LuTaO4 (P2/c): theory against experiment

### Volume
| source | value | notes |
|---|---|---|
| SevenNet-l3i5 (machine-learned potential) | 12.6 Å³/atom | calculated |
| DFT-PBE | 12.58 Å³/atom | calculated |
| DFT-r2SCAN | 11.89 Å³/atom | calculated |
| BLYP | 13.12 Å³/atom | calculated |
| DFT-PBEsol | 11.74 Å³/atom | calculated |
| PET-OMAD-S (machine-learned potential) | 12.46 Å³/atom | calculated |
| BEEF-vdW | 12.87 Å³/atom | calculated |
| PET-OMat-S (machine-learned potential) | 12.57 Å³/atom | calculated |
| r2SCAN+D3(BJ)-ATM | 11.8 Å³/atom | calculated |
| DFT-HSE06 | 12.37 Å³/atom | calculated |
| SevenNet-0 (machine-learned potential) | 12.63 Å³/atom | calculated |
| HSE03 | 12.39 Å³/atom | calculated |
| SevenNet-0+D3(BJ) (machine-learned potential) | 11.83 Å³/atom | calculated |
| r2SCAN+D3(BJ) | 11.76 Å³/atom | calculated |
| experiment | 11.92 Å³/atom | diffraction |

### Electronic dielectric constant
| source | value | notes |
|---|---|---|
| DFT-HSE06 | 4.07 | calculated |
| r2SCAN with independent particles and HSE06's gap | 4.14 | calculated |
| experiment | 4.18 | M'-type fergusonite, P2/a, ceramic, 300 K, infrared reflectivity fit |

### Static dielectric constant
| source | value | notes |
|---|---|---|
| DFT-HSE06 | 19.7 | calculated |
| experiment | 16.2 | M'-type fergusonite, P2/a, ceramic, 300 K, infrared reflectivity fit |